First-principles data

Compound  Space group  System  lab value  Functional  Remark  Result
Ge3N4 (germanium nitride)  P31c, no. 159  P = 8 GPa  -  DFT-PBEsol  -  change in volume -4.217 %
YTiGe (yttrium titanium germanide)  P4/nmm, no. 129  -1.2% biaxial strain parallel to (001)  unstrained YTiGe (P4/nmm): a = 4.049, c = 7.63 Å (diffraction)  DFT-PBEsol  -  lattice constant a 3.963 Å; lattice constant c 7.645 Å; density 5.791 g/cm³; mean distance to the nearest neighbour 2.782 Å; shortest distance from Ge to its first shell of neighbours 2.721 Å; longest distance from Ge to its first shell of neighbours 3.150 Å
α-LiAlO2  R-3m  +1% uniaxial strain along [0001]  -  r2SCAN+D3(BJ)  doubtful; without LO-TO splitting  highest zone-center phonon frequency 753 cm-1
Ba2CaAs2 (barium calcium arsenide)  Cmc2_1, no. 36  +3.6% biaxial (001) strain at constant perpendicular cell length  -  PBE+D3  doubtful: it includes the strain energy of another functional's geometry  energy relative to the unstrained cell 7.590 meV/atom
ZrSnS2Se2  Cm, no. 8  -1.2% biaxial strain parallel to (100)  -  DFT-PBE  -  density of states within about 0.2 eV of the Fermi level 0.141 states/eV per atom
TaMoSe4 (tantalum molybdenum selenide)  -  freestanding sheet, at the lattice parameters of TaMoS4  -  RPBE  -  density of states within about 0.2 eV of the Fermi level 0.755 states/eV per atom
ScInAlN3 (scandium indium aluminum nitride)  P3m1, no. 156  -0.5% biaxial strain parallel to (0001)  -  r2SCANh  -  theoretical band gap 2.8 eV
AlGa3P4  P-43m  -1.2% biaxial strain in the (001) plane  -  HSE06@PBE  -  theoretical smallest direct gap 2.180 eV